DFT results

According to PBE0@PBE, tetragonal InAl2As2Sb [I-4m2] has a computed smallest valence-to-conduction band gap at the same k-point of 2.014 eV.

At the GGA-PBE level, 3C-silicon carbide [F-43m] shows a computed smallest valence-to-conduction band gap at the same k-point of 4.559 eV. In the lab, it shows a smallest direct gap of 6.0 eV (cubic, 300 K).

According to B3LYP, alpha-Zr2N2S (P = 2 GPa) has a computed smallest valence-to-conduction band gap at the same k-point of 3.107 eV.

According to WC, Li2O [Fm-3m] (+0.75% shear strain between [001] and [110]) has a computed smallest valence-to-conduction band gap at the same k-point of 4.993 eV.

At the GGA-PBEsol level, half-Heusler TiIrSb shows a computed smallest valence-to-conduction band gap at the same k-point of 1.739 eV. In experiments on it, the smallest direct gap is 2.4 eV (powder, diffuse reflectance).

At the PBE0@PBE level, SnSiO4 [I41/amd] shows a computed smallest valence-to-conduction band gap at the same k-point of 4.877 eV.

At the B3LYP level, wurtzite boron phosphide (P = 4 GPa) shows a computed smallest valence-to-conduction band gap at the same k-point of 4.296 eV. In the lab, BP (F-43m) shows a smallest direct gap of 4.25 eV (film, photo- and electroreflectance).

According to HSE, PtS [P42/mmc] (+1% uniaxial strain along [001], other dimensions held) has a computed smallest valence-to-conduction band gap at the same k-point of 1.742 eV. Measurements on unstrained PtS (P42/mmc) find an optical gap of 0.8 eV (300 K, direct).

At the GW (G0W0@PBE) level, stishovite (silicon dioxide) [P4_2/mnm] shows a computed smallest valence-to-conduction band gap at the same k-point of 7.942 eV. In experiments on SiO2 (P42/mnm), the optical gap is 8.75 eV (single crystal, 290 K, optical absorption threshold).

According to HSE06@PBE, trigonal GaBPSb [P3m1] (P = 1.5 GPa) has a computed smallest valence-to-conduction band gap at the same k-point of 1.603 eV.

According to HSE, rock-salt calcium selenide (P = 2 GPa) has a computed smallest valence-to-conduction band gap at the same k-point of 3.938 eV. In the lab, CaSe (Fm-3m) at ambient pressure shows a smallest direct gap of 4.9 eV.

According to GW (G0W0@PBEsol), rock-salt barium sulphide [Fm-3m] (P = 2 GPa) has a computed smallest valence-to-conduction band gap at the same k-point of 3.383 eV. Measurements on BaS (NaCl type, Fm-3m) at ambient pressure find a smallest direct gap of 3.94 eV (single crystal, 2 K, direct gap at X point).

According to HSE06@PBE, vacancy-ordered double perovskite cesium tin(IV) chloride (under biaxial strain of -0.5% in the (001) plane) has a computed smallest valence-to-conduction band gap at the same k-point of 4.001 eV. Experimentally, unstrained Cs2SnCl6 (vacancy-ordered double perovskite, Fm-3m) has a band gap of 3.9 eV.

At the HSE06@PBE level, cubic boron nitride (biaxially strained by -4.5% in the (001) plane, cell otherwise fixed) shows a computed smallest valence-to-conduction band gap at the same k-point of 10.82 eV. Experimentally, BN (hexagonal (layered), P63/mmc) has a smallest direct gap of 6.42 eV (film, 300 K, photocurrent excitation spectroscopy).

According to LDA, CaAl2Si2-type BaMg2As2 [P-3m1] has a computed smallest valence-to-conduction band gap at the same k-point of 1.474 eV.

According to HSE, antifluorite lithium telluride has a computed smallest valence-to-conduction band gap at the same k-point of 3.952 eV.